Calculated properties

When Zr2Te3SeCl4 in Cm (+4.5% shear strain between [100] and [010]) is calculated with PET-MAD-S 1.6 (machine-learned potential) (remark: without LO-TO splitting), the highest optical phonon frequency at Γ is 274 1/cm.
We ran DFT (PBEsol) on RuRhNiAl3 in P4mm (remark: without LO-TO splitting) and found that its highest optical phonon frequency at Γ is 398 1/cm.
When orthorhombic Mo₂CoB₂ in Immm (+1% (001) biaxial strain) is calculated with hybrid DFT (HSE06) (remark: without LO-TO splitting), the highest optical phonon frequency at Γ is 623 1/cm.
We ran hybrid DFT (HSE06) on CrB-type NbB (under +3% shear between [001] and [010]) (remark: without LO-TO splitting) and found that its highest optical phonon frequency at Γ is 633 1/cm.
We ran MACE-MPA-0 (machine-learned potential) on tetragonal CoNi₅ in P4/mmm (uniaxial ε_[110] = +1.6%, ε_⊥ = 0) (remark: without LO-TO splitting) and found that its highest optical phonon frequency at Γ is 255 1/cm.
When rhombohedral NaZnCl₃ in R3̄ (fixed NaMnCl₃ cell) is calculated with DFT (r2SCAN) (remark: without LO-TO splitting), the highest optical phonon frequency at Γ is 249 1/cm.
When 2H-NbSe₂ (+1.5% (0001) biaxial strain) is calculated with HSE06+D3(BJ) (remark: without LO-TO splitting), the highest optical phonon frequency at Γ is 314 1/cm.
We ran PET-OMAD-S (machine-learned potential) on Si7Sn in I-42m (remark: without LO-TO splitting) and found that its highest optical phonon frequency at Γ is 494 1/cm.
We ran PET-MAD-S 1.6 (machine-learned potential) on HfPbGe2O8 in Pmmm (remark: without LO-TO splitting) and found that its highest optical phonon frequency at Γ is 790 1/cm.
When unstrained ZnO (P63mc) is measured, the highest zone-centre phonon is 551.7 cm⁻¹ (single crystal, 10 K, inelastic neutron scattering). We ran DFT (PBEsol) on wurtzite ZnO in P6₃mc (-0.5% uniaxial strain parallel to [11̄00]) (remark: without LO-TO splitting) and found that its highest optical phonon frequency at Γ is 532 1/cm.
We ran hybrid DFT (HSE06) on cubic VIrSb in F4̄3m (pressure: 2.5 GPa) (remark: doubtful: the cells may be in different spin or electronic states, so their differences needn't come from the stated change; without LO-TO splitting) and found that its highest optical phonon frequency at Γ is 208 1/cm.
We ran DFT (r2SCAN) on orthorhombic TaPt₂Cu in Pmmm (remark: without LO-TO splitting) and found that its highest optical phonon frequency at Γ is 189 1/cm.
When trigonal BaTiP₂S₈ in P3̄ (biaxially strained by +4.5% in the (0001) plane, cell otherwise fixed) is calculated with DFT (PBEsol) (remark: without LO-TO splitting), the highest optical phonon frequency at Γ is 590 1/cm.
When tetragonal ordered Mg₀.₈Zn₀.₂S in I4̄m2 is calculated with DFT (PBEsol) (remark: without LO-TO splitting), the highest optical phonon frequency at Γ is 415 1/cm.
When rhombohedral ordered PtSi₀.₂₅Ge₀.₇₅ in R3m (fixed Sn₄SiGe₃ cell) is calculated with PET-OMAD-S (machine-learned potential) (remark: doubtful: a control may not isolate what it is meant to, or may not be quite as described; without LO-TO splitting), the highest optical phonon frequency at Γ is 254 1/cm.
We ran DFT (PBEsol) on tetragonal ordered BeSe₀.₂₅Te₀.₇₅ in P4̄m2 (remark: without LO-TO splitting) and found that its highest optical phonon frequency at Γ is 556 1/cm.
When AgMgBO3 in P-1 is calculated with DFT (r2SCAN) (remark: without LO-TO splitting), the highest optical phonon frequency at Γ is 1262 1/cm.
We ran SevenNet-0 (machine-learned potential) on monoclinic TbFCl₂ in C2/c (remark: without LO-TO splitting) and found that its highest optical phonon frequency at Γ is 454 1/cm.
We ran DFT (PBEsol) on trigonal HfTi₂C₃ in P3m1 (remark: without LO-TO splitting) and found that its highest optical phonon frequency at Γ is 681 1/cm.
When BiCuOS in P4/nmm is calculated with DFT (PBEsol) (remark: without LO-TO splitting), the highest optical phonon frequency at Γ is 440 1/cm.
We ran PET-OMAD-S (machine-learned potential) on BaSr2Sb2 in P-3m1 (remark: without LO-TO splitting) and found that its highest optical phonon frequency at Γ is 128 1/cm.
When monoclinic ordered ScInSe₂.₅S₀.₅ in Cm (fixed Y₂In₂Se₅S cell) is calculated with rVV10 (remark: without LO-TO splitting), the highest optical phonon frequency at Γ is 256 1/cm.
We ran DFT (r2SCAN) on trigonal InGaPBi in P3m1 (remark: without LO-TO splitting) and found that its highest optical phonon frequency at Γ is 320 1/cm.
We ran DFT (PBEsol) on monoclinic ordered K₁.₅Na₀.₅Te₂O₅ in Pm (remark: without LO-TO splitting) and found that its highest optical phonon frequency at Γ is 801 1/cm.